NaLa2RuO6 (C2/m) by SevenNet-l3i5 (machine-learned potential) (remark: not the ground state) => volume 13.7 Å³ per atom; vs experimental value: NaLa2RuO6 (P21/c): volume = 13.24 Å³/atom (diffraction)
In3PAs2 (P63mc) by PBEsol => lowest optical-branch frequency at the BZ center (negative for an imaginary mode) 28.11 1/cm, lattice thermal conductivity (κ_xx + κ_yy + κ_zz)/3 at 300 K 21.77 W m-1 K-1, κ_L perpendicular to c at 300 K 22.80 W m-1 K-1, c-axis component of the lattice thermal conductivity tensor at 300 K 19.71 W m-1 K-1, direction-averaged lattice contribution to the thermal conductivity at 300 K with every element isotopically pure 21.82 W m-1 K-1
Ga5AlP2As4 (R3) by GAM => formation enthalpy -0.23 eV atom⁻¹
Ag2SnS2Te (Cmc21) by evGW@r²SCAN => calculated energy gap 0.89 eV
RhIr4Al5 (P4/mmm) by PBEsol => c33 362.5 GPa, c44 134.8 GPa, Poisson's ratio from the Hill-averaged bulk and shear moduli 0.287, longitudinal sound speed in the polycrystalline material 5.631 km/s, aggregate shear-wave velocity V_S 3.077 km/s, θ_D^el 431.1 K
Nb3MoRu2 (Cmmm) by BEEF-vdW => formation enthalpy -0.25 eV atom⁻¹
cubic Si3N4, uniaxial strain ε = +3% along [111] by PBEsol => calculated smallest direct gap 2.976 eV; vs experimental value: unstrained Si3N4 (cubic spinel, Fd-3m): band gap = 4.8 eV (powder, soft X-ray absorption and emission spectroscopy)
Zr2Au4ZnAl (P-3m1) by PET-OMat-S (machine-learned potential) => formation enthalpy -0.52 eV atom⁻¹